Simulation summary

Measurements on ZrSi2 (Cmcm) find a band gap of 0 eV (metallic, no gap).
Task: estimate the HSE12s result for ZrSi2 (I4/mmm).
Answer: calculated band gap 0.00 eV

Task: estimate the TM result for C3GeSi4 (#215).
Answer: average volume per atom 12.5 Å^3/atom

Task: estimate the rev-vdW-DF2 result for AuSe2 (#194).
Answer: electronic density of states near the Fermi level (within about 0.2 eV) 0.581 states/eV per atom

In experiments on BiBrSe (Pnma), the band gap is 1.5 eV (experimental value quoted from Springer Materials).
Q: What does rVV10 give for BiBrSe (#11)?
A: The calculated band gap is 0.88 eV.

Q: What does PBEsol+DMFT give for MnNi5 (Cmmm)?
A: The maximum long-time d-shell magnetic moment in the paramagnetic phase is 3.484 μB and the largest instantaneous d-shell moment m_inst is 3.656 μB.

Task: estimate the r2SCANh result for CdLi2SiTe4 (#121).
Answer: calculated band gap 2.19 eV

Task: estimate the vdW-DF2 result for Li3NbO4 (#139) (+0.75% equibiaxial strain in (110)).
Answer: strain-induced change in total energy 0.701 meV atom⁻¹ and average in-plane stress (σ_xx + σ_yy)/2 (tensile > 0) 1.510 GPa

Q: What does DFT-HSE06 give for Al4Ti2Zr (#139)?
A: The elastic modulus C33 is 211.2 GPa, the elastic modulus C44 is 74.54 GPa, the Voigt-Reuss-Hill Poisson ratio ν_VRH is 0.229, the v_L (polycrystal) is 7.414 km s⁻¹, the isotropic aggregate V_S is 4.396 km s⁻¹ and the Debye temperature Θ_D from the average sound velocity is 562.7 K.